Simulation summary

With PBE+D3(BJ), we obtain for InSb3Te6 (Cm) (+5.4% shear strain between [001] and [010]) a mean density of states in a window of roughly ±0.2 eV centred on EF of 0.107 states/eV per atom, an E_strained − E_unstrained of 5.892 meV/atom and a τ of 1.125 GPa.

With r²SCANh, we obtain for LiSb3O8 (P21/c) (under 3 GPa) a calculated direct gap Eg,dir of 2.744 eV.

Calculations on In2GaPSb2 (P3m1) with PET-MAD-S 1.6 (machine-learned potential) yield a lowest zone-center optical phonon frequency (negative if imaginary) of 38.91 cm⁻¹.

Calculations on GeSiO4 (P21) (+3% axial strain along [100] at fixed cross-section) with PBEsol yield a harmonic average of the effective mass of holes over crystal directions of 2.748 m_0, an E_strained − E_unstrained of 1.520 meV/atom and a uniaxial tensile stress (negative in compression) of 1.476 GPa.

Calculations on ScAlN2 (C2/m) (under uniaxial strain of -1% in the [001] direction) with HSE06 yield a calculated direct gap Eg,dir of 2.834 eV.

With PBE, we obtain for ScGaSi2O7 (C2) (remark: without LO-TO splitting) a highest-frequency Γ mode without LO–TO splitting of 1096 cm⁻¹.

Calculations on Ba2CuS3 (P-6) with r²SCAN yield an enthalpy of formation of -1.32 eV/atom.

Calculations on TaMo2ReS8 (Pmm2) with rev-vdW-DF2 yield a calculated direct gap Eg,dir of 1.397 eV.

With PBEsol, we obtain for LiFeS2 (C2/m) (remark: not the ground state) a ⟨dNN⟩ (Fe site, 6-fold coordination) of 2.271 angstrom.

Calculations on PtNi2PdGe2Si2 (Pm) with PBE yield a mean density of states in a window of roughly ±0.2 eV centred on EF of 0.252 states/eV per atom.

With r²SCAN+D3(BJ), we obtain for wurtzite MgSe (P63mc) a calculated band gap of 3.43 eV. As measured, MgSe (zinc blende, F-43m) has a band gap of 4.05 eV (300 K).

Calculations on α-Si3N4 (under uniaxial strain of -1.5% in the [0001] direction) with GFN1-xTB (tight binding) yield an E_strained − E_unstrained of 2.160 meV/atom and a uniaxial tensile stress (negative in compression) of -4.121 GPa.

With PBE, we obtain for NaLiS2 (P63/mmc) (under uniaxial strain of +1.6% in the [1-100] direction) an electron effective mass of 0.39 m_0.

Calculations on tetradymite-type Sb2SeTe2 ((0001) biaxial strain, ε∥ = +2.25%, ε⊥ = 0) with PBE+D3(BJ) (remark: without LO-TO splitting) yield a highest-frequency Γ mode without LO–TO splitting of 172 cm⁻¹. In the lab, unstrained Sb2SeTe2 (rhombohedral tetradymite-type, R-3m) shows a highest zone-centre phonon of 168 cm⁻¹ (300 K, polarised micro-Raman).

With mBJ, we obtain for rhombohedral BiFeO3 (+1.2% biaxial strain parallel to (0001)) (remark: doubtful) a harmonic average of the effective mass of holes over crystal directions of 1.634 m_0.

Calculations on K2Mn2Sb2O7 (P-3m1) with PBE+U yield a mean atomic volume of 20.1 Å³/atom.

Calculations on Mg2CdZn3O6 (Cm) with MACE-MPA-0 (machine-learned potential) yield a lowest zone-center optical phonon frequency (negative if imaginary) of 59.89 cm⁻¹.

With PBE, we obtain for ThCr2Si2-type BaRu2As2 (-1.5% biaxial strain parallel to (001)) a strain along the (001) plane normal of 2.008 %.

With GFN1-xTB (tight binding), we obtain for IrCo3Si4 (R3) a compression modulus of 172 GPa.

Calculations on Li2NF (P-6m2) (under 10 GPa) with SevenNet-l3i5 (machine-learned potential) (remark: doubtful: it relaxed to a cell whose proportions differ from the given one's by over 8%) yield a mean atomic volume of 8.5 Å³/atom.

With r²SCAN, we obtain for a sheet of CuTe2Cl (biaxial in-plane strain ε = +3.6%) a calculated band gap of 1.22 eV.

With r²SCAN, we obtain for Li7NbO6 (R3) (+2% biaxial strain parallel to (0001)) (remark: doubtful) an electron effective mass of 2.83 m_0.

With GFN1-xTB (tight binding), we obtain for a sheet of WMoS2Se2 a lowest zone-center optical phonon frequency (negative if imaginary) of 98.38 cm⁻¹.

Calculations on YIn3Ga2N6 (P3m1) (at the lattice parameters of YSc3Ga2N6) with PBEsol yield an average nearest-neighbor distance of 2.215 angstrom and a ⟨dNN⟩ (In site, 6-fold coordination) of 2.264 angstrom.